First-principles data

PBE0@PBE gives wurtzite CdTe(10-10) surface (8.1 Å film) a calculated smallest direct gap of 2.720 eV. Experiment gives CdTe (P63mc) a band gap of 1.47 eV (film, UV-Vis absorption).

DFT (LDA) gives Mo on the Ta site in Ta-V-Cr compound TaV$_4$Cr (F-43m, no. 216) (1 in 4) a density of states within about 0.4 eV of the Fermi level of 0.788 states/eV per atom.